wurtzite SiC, +2.4% uniaxial strain along [0001], other dimensions held by GFN1-xTB (tight binding) => calculated band gap 2.57 eV; vs experiment: unstrained SiC (2H, P63mc): band gap 3.2 eV
TaVN in #156 by AM05 => calculated band gap 0.00 eV
L12 MgAg3 by DFT-PBE => calculated band gap 0.00 eV
hcp Y, -0.75% biaxial strain in the (11-20) plane by DFT-r2SCAN => calculated band gap 0.00 eV; vs experiment: unstrained Y (α, P63/mmc): band gap 0 eV (a metal, no gap)
Ga3PN2 in #119 by DFT-r2SCAN => calculated band gap 0.16 eV
hexagonal LiO in P63/mmc by r²SCAN+rVV10 => calculated band gap 2.74 eV; vs experiment: optical gap 3.0 eV (powder, 295 K, UV/Vis diffuse reflectance)
Ca2PI in #166, at 8 GPa by HSE06@PBE => calculated band gap 1.85 eV
CrW in #221 by DFT-PBEsol => calculated band gap 0.00 eV
KYS2 in #166 by HSE06@PBE => calculated band gap 3.36 eV; vs experiment: KYS2 (R-3m): band gap 4.01 eV (doped, band edge in photoluminescence excitation)
Sc2GaN3 in I4/mmm, on the lattice of Sc2AlN3 by WC => calculated band gap 0.33 eV
B2NP in #115, -1% uniaxial strain along [001] by DFT-r2SCAN => calculated band gap 0.66 eV
CsK2Sb in #225 by GW (G0W0@PBE) => calculated band gap 1.86 eV; vs experiment: band gap 1.0 eV (cubic, p-type photocathode)
rhombohedral Sb, at 2 GPa by DFT-PBE => calculated band gap 0.00 eV; vs experiment: Sb (amorphous) at ambient pressure: band gap 0.1 eV
rock salt YAs in #225, -3% biaxial strain in the (001) plane by DFT-PBE => calculated band gap 0.00 eV
YGaN2 in #115 by PW91 => calculated band gap 0.38 eV
hexagonal Li3P, -2% biaxial strain in the (0001) plane by PBE0 => calculated band gap 1.83 eV
WMoC in #160 by DFT-PBE => calculated band gap 0.00 eV
GaBNP in #156, +3.6% biaxial strain in the (0001) plane, other dimensions held by GW (G0W0@PBE) => calculated band gap 1.23 eV
Sr2InTaO6 in #87, on the lattice of Sr2GaTaO6 by DFT-PBEsol => calculated band gap 4.71 eV; vs experiment: unstrained Sr2InTaO6 (P21/c): band gap 3.84 eV (powder, diffuse reflectance)
O3-NaRhO2 in #166 by GW (G0W0@PBEsol) => calculated band gap 2.47 eV; vs experiment: band gap 1.8 eV (298 K, UV-vis diffuse reflectance)
NaH in Fm-3m by GW (G0W0@PBEsol) => calculated band gap 6.01 eV
CsO in #71, -1.2% biaxial strain in the (001) plane by HSE06@PBE => calculated band gap 3.42 eV
MgZn3Te4 in #121 by HSE06@PBE => calculated band gap 2.33 eV; vs experiment: MgZn3Te4 (alloy, F-43m): band gap 2.4 eV (UV-vis-NIR transmittance)
cubic Laves phase SrPd2 by MS2 => calculated band gap 0.00 eV